- wurtzite indium nitride: r²SCAN mean atomic volume 15.6 A^3/atom; vs measured: volume 15.39 Å³/atom (diffraction)
- tetragonal Mg₃H₂Cl₄ in I4/mmm: PET-OMat-S (machine-learned potential) mean atomic volume 22.4 A^3/atom
- SrBi2O4 in C2/m: PET-OMAD-S+D3(BJ) (machine-learned potential) mean atomic volume 16.5 A^3/atom
- monoclinic SnPb₃ in Cm: GGA-PBE mean atomic volume 42.2 A^3/atom
- CuAl2-type AgIn₂: PET-MAD-S 1.6 (machine-learned potential) mean atomic volume 22.5 A^3/atom; vs measured: volume 22.17 Å³/atom (diffraction)
- orthorhombic TaMo₂ in Fmmm: MACE-MPA-0 (machine-learned potential) mean atomic volume 16.5 A^3/atom
- monoclinic InGa₅Te₆ in Cm: DFT-LDA mean atomic volume 30.1 A^3/atom
- monoclinic ordered Ge₁.₅Sn₁.₅N₄ in Pm: PBEsol+D3 mean atomic volume 14.4 A^3/atom
- zinc-blende gallium phosphide in F-43m: DFT-LDA mean atomic volume 19.9 A^3/atom; vs measured: volume 20.24 Å³/atom (diffraction)
- tetragonal TiCo₂Al₂ in I4mm: GGA-PBEsol mean atomic volume 12.4 A^3/atom
- monoclinic Sb₂Se₂Te in C2/m: DFT-LDA mean atomic volume 27.3 A^3/atom; vs measured: Sb2Se2Te (R3m): volume 28.79 Å³/atom (diffraction)
- orthorhombic Pt₃Li₃ZnGe in Pmm2: PET-OMat-S (machine-learned potential) mean atomic volume 14.4 A^3/atom
- monoclinic Ba₂SrSi₆ in C2/m: GGA-PBEsol mean atomic volume 23.9 A^3/atom
- tetragonal Ge (germanium) in I4₁/amd: GFN1-xTB (tight binding) mean atomic volume 24.4 A^3/atom; vs measured: Ge (Fd-3m): volume 22.64 Å³/atom (298 K, diffraction)
- monoclinic Al₅InAs₅P in Cm: MACE-MPA-0+D3(BJ) (machine-learned potential) mean atomic volume 23.1 A^3/atom
- monoclinic ordered MoSe₁.₂₅S₀.₇₅ in Cm: SevenNet-0+D3(BJ) (machine-learned potential) mean atomic volume 19.1 A^3/atom